DFT results

1. YLuSi2O7 in C2/m: DFT (PBEsol) volume 12.8 Å³ per atom
2. CsCl-type nickel monosilicide: PW91 volume 11.5 Å³ per atom [expt.: NiSi (Pnma): volume = 12.15 Å³/atom (diffraction)]